According to GGA-PBE, indium replacing germanium in Mg₂GeSiO₆ (space group R3, No. 146) (1-in-4 replacement) has an a-axis lattice constant of 4.962 Å, a cell length c of 13.77 Å, an average nearest-neighbor distance at the 6-coordinate dopant site of 2.135 Å and a lattice volume change on a per-atom basis of 2.494 %.
According to PBE+D3, the (001) facet of strontium copper oxide (Sr₂CuO₃) (space group Immm, No. 71) (12.7 Å thick) (remark: doubtful) has an average DOS within approximately ±0.2 eV of the Fermi level of 0.118 states/eV per atom.
According to MACE-MPA-0 (machine-learned potential), C54 TiGe₂ has a mean atomic volume of 16.0 Å³ per atom. Experimentally, it has a volume of 15.97 Å³/atom (diffraction).
According to GGA-PBEsol, ordered In₀.₇₅Ga₀.₂₅N (010) (space group Cm, No. 8) (8.6 Å thick) has a surface energy of 1.44 J m-2.
At the WC level, the (001) surface of HfZrO4 (space group P21) (5.2 Å film) shows an E_vac − E_VBM of 4.35 eV.
According to GGA-PBE, ordered Zr₀.₅Ti₀.₅Si (100) (space group Pmn2₁, No. 31) (7.5 Å thick) has an E_vac − EF of 3.71 eV.
At the SevenNet-0 (machine-learned potential) level, Ti₂NbCN₂ (space group Immm, No. 71) shows a lowest q = 0 optical phonon frequency ν_opt (minus sign if imaginary) of 93.18 1/cm.
According to r²SCAN, neutral hydrogen at an interstitial site in yttrium indium aluminum oxide (YIn₂AlO₆) (space group R3, No. 146) (pure-element reservoirs, 40-atom supercell) has a formation enthalpy of 2.14 eV.
According to GGA-PBEsol, ordered PbS₀.₅Se₀.₅ (space group P4/mmm, No. 123) has a theoretical ε(lowest unoccupied) − ε(highest occupied) of 0.067 eV.
According to GGA-PBE, ordered Sc₀.₈Al₀.₂N (100) (space group C2/m, No. 12) (4.5 Å thick) has a surface energy of 3.34 J m-2.
According to SevenNet-0 (machine-learned potential), the (11-20) facet of PdFe intermetallic (space group R-3m, No. 166) (9.5 Å thick) has a surface energy of 1.91 J m-2.
According to vdW-DF-C09, the (11-20) facet of platinum telluride (PtTe) (space group R-3m, No. 166) (7.9 Å thick) has an average DOS within approximately ±0.2 eV of the Fermi level of 0.483 states/eV per atom.